First-principles data

WC predicts that L12 AuCu3 [Pm-3m] has a bulk modulus of 166 GPa. In experiments on AuCu3 (Pm-3m), the bulk modulus is 152 GPa. LDA gives CuGe2Mg4Pd [P-6m2] a density of states within about 0.2 eV of the Fermi level of 0.363 states/eV per atom. PBEsol gives Au3CoIn3Sn [Pmm2] (without spin polarization) a lattice constant a of 3.531 Å, a lattice constant b of 4.259 Å, a lattice constant c of 10.31 Å, a density of 11.92 g/cm³ and a mean distance to the nearest neighbour of 2.725 Å. PBEsol predicts that diniobium carbide [P-3m1] has a volume of 14 Å³ per atom. r²SCAN gives ordered In0.75Al0.25P0.75As0.25 [Pmm2] a density of 4.491 g/cm³, a mean distance to the nearest neighbour of 2.504 Å, a lattice constant a of 4.121 Å, a lattice constant b of 4.135 Å, a lattice constant c of 11.70 Å and a mean distance from the In site to its 4 nearest neighbours of 2.561 Å. PBEsol predicts that NbRu2Ti3 [P4/mmm] has a volume of 15 Å³ per atom. rev-vdW-DF2 predicts that molybdenum oxydibromide [C2/m] has a density of states within about 0.2 eV of the Fermi level of 0.406 states/eV per atom. AM05 gives ClFNa [I4/mmm] ((110) biaxial strain, ε = +1.6%) a theoretical smallest direct gap of 2.092 eV. r2SCAN+D3(BJ) predicts that ordered TaMoS3.5Te0.5 [P3m1] (uniaxial [1-100] strain of -1%) has a lattice constant a of 3.268 Å, a lattice constant c of 25.01 Å, a density of 6.458 g/cm³, a mean distance to the nearest neighbour of 2.454 Å, a shortest distance from Mo to its first shell of neighbours of 2.397 Å and a longest distance from Mo to its first shell of neighbours of 2.703 Å. r2SCAN-L predicts that HfNbZn6 [P4/mmm] has a theoretical band gap of 0.0 eV. r²SCAN gives CoCu4 [P42/m] a theoretical band gap of 0.0 eV. r²SCAN predicts that Al2CrMnPt4 [P4/mmm] (remark: not the ground state; without LO-TO splitting) has a highest zone-center phonon frequency of 311 cm⁻¹. MACE-MPA-0 (machine-learned potential) predicts that CdSc2 [I4/mmm] has a shear modulus (Hill average) of 28.34 GPa, a Young's modulus (Hill average) of 71.54 GPa, an elastic constant C11 of 77.63 GPa, an elastic constant C12 of 18.98 GPa, an elastic constant C13 of 49.31 GPa and an elastic constant C33 of 77.01 GPa. MACE-MPA-0 (machine-learned potential) gives Sc2Se6Sn3 [P-31m] an elastic constant C44 of 17.27 GPa, a Poisson's ratio (Hill average) of 0.309, a longitudinal speed of sound in a polycrystal of 3.645 km/s, a transverse speed of sound in a polycrystal of 1.915 km/s and an elastic Debye temperature of 210.6 K. PBEsol predicts that InAl5As3P3 [P3m1] (-2.25% uniaxial strain along [11-20], other dimensions held) has a theoretical band gap of 0.3 eV. r2SCAN+D3(BJ) gives indium monotelluride [C2/m] a volume of 36 Å³ per atom. In experiments on InTe (Fm-3m), the volume is 29.22 Å³/atom (diffraction).